Simulation summary

r²SCAN run on orthorhombic perovskite ZrCaO3 finished: theoretical E_gap = 4.56 eV
HSE06 run on GaAl4As2Sb3 [I-4m2], -1.5% biaxial strain in the (001) plane, other dimensions held finished: theoretical E_gap = 1.63 eV
WC run on Hf2Pd3Si4 [P-3m1], on the lattice of Hf2Ni3Si4 finished: theoretical E_gap = 0.00 eV
WC run on orthorhombic MgLu3Rh3Zn2 intermetallic [No. 38], with the lattice vectors of MgY3Rh3Zn2 finished: theoretical E_gap = 0.00 eV
DD-RSH-CAM run on triclinic ZnMg4SSe4 [No. 1], uniaxial [001] strain of -3%, laterally clamped finished: theoretical E_gap = 4.15 eV
optB86b-vdW run on monoclinic strontium oxide SrO4 [No. 15] finished: theoretical E_gap = 0.00 eV
LDA run on tetragonal Ti2Ag3 intermetallic [No. 139] finished: theoretical E_gap = 0.00 eV
HSE06 run on rhombohedral Zn4MgSSe4 [No. 160], +0.75% equibiaxial strain in (10-10) finished: theoretical E_gap = 2.51 eV
HISS run on orthorhombic NbWMo4 intermetallic [No. 65] finished: theoretical E_gap = 0.00 eV
HSE06 run on antiperovskite InTi3N, -2.4% equibiaxial strain in (111) finished: theoretical E_gap = 0.00 eV
PBEsol run on hexagonal hafnium nitride HfN [No. 189], -1.5% equibiaxial strain in (0001) finished: theoretical E_gap = 0.00 eV [observed: unstrained HfN (Fm-3m): band gap = 0 eV (a metal, no gap)]
HSE06 run on monoclinic V2Ta2Mo3 intermetallic [No. 12] finished: theoretical E_gap = 0.00 eV
rVV10 run on C8H10P2 [P21/c], at 1 GPa finished: theoretical E_gap = 3.09 eV
PBEsol+D3 run on C16H22N2O4S [P1] finished: theoretical E_gap = 1.89 eV
SOGGA11 run on La2Co2PbGe3Si2 [Iba2] finished: theoretical E_gap = 0.00 eV
HSEsol run on monoclinic C4H9N7 [No. 11], at 2 GPa finished: theoretical E_gap = 6.26 eV
PBEsol0 run on hexagonal tungsten tin sulfide WSnS4 [No. 187] finished: theoretical E_gap = 1.00 eV
LDA run on orthorhombic ZrCoNiCu intermetallic [No. 47], with the lattice vectors of TiCoNiCu finished: theoretical E_gap = 0.00 eV
r²SCAN run on Ba4AlInSn2Sb2 [Pm], on the lattice of Ba4AlInSn2As2 finished: theoretical E_gap = 0.00 eV
r2SCAN50 run on KTlBiH [P3m1], on the lattice of KInBiH (remark: doubtful) finished: theoretical E_gap = 1.89 eV
DD-PBE0 run on orthorhombic C2Cl4N3P [No. 63] finished: theoretical E_gap = 6.42 eV
HISS run on orthorhombic C14H8Se2 [No. 61], at 4 GPa finished: theoretical E_gap = 3.04 eV
HSE06 run on orthorhombic MnSeO4 [No. 63], -0.75% equibiaxial strain in (001) finished: theoretical E_gap = 2.78 eV
HSE06+D3 run on monoclinic zirconium platinum sulfide ZrPtS4 [No. 10], [001] axis strained uniaxially by +1% finished: theoretical E_gap = 1.50 eV
HSEsol run on MgHfCo2 [Fm-3m] finished: theoretical E_gap = 0.00 eV
HSE06 run on rhombohedral magnesium molybdenum indium oxide Mg2MoInO6 [No. 146], +1% equibiaxial strain in (0001) finished: theoretical E_gap = 0.00 eV
HSE06+D3(BJ) run on CH3N3O2Se [P-1], at 4 GPa finished: theoretical E_gap = 4.88 eV
r²SCAN run on rhombohedral hafnium zirconium tantalum nitride HfZrTa2N4 [No. 160] finished: theoretical E_gap = 0.00 eV
LDA run on thortveitite-type In2Si2O7, [001] axis strained uniaxially by -1% finished: theoretical E_gap = 2.81 eV
TPSS run on orthorhombic CPb3 [No. 59] finished: theoretical E_gap = 0.00 eV
PBEsol+DMFT run on tetragonal FePt4Zn intermetallic [No. 123] finished: theoretical E_gap = 0.00 eV
vdW-DF3-opt2 run on cubic Te [No. 221], at 1.5 GPa finished: theoretical E_gap = 0.00 eV [observed: Te (P3121) at ambient pressure: band gap = 0.34 eV (300 K)]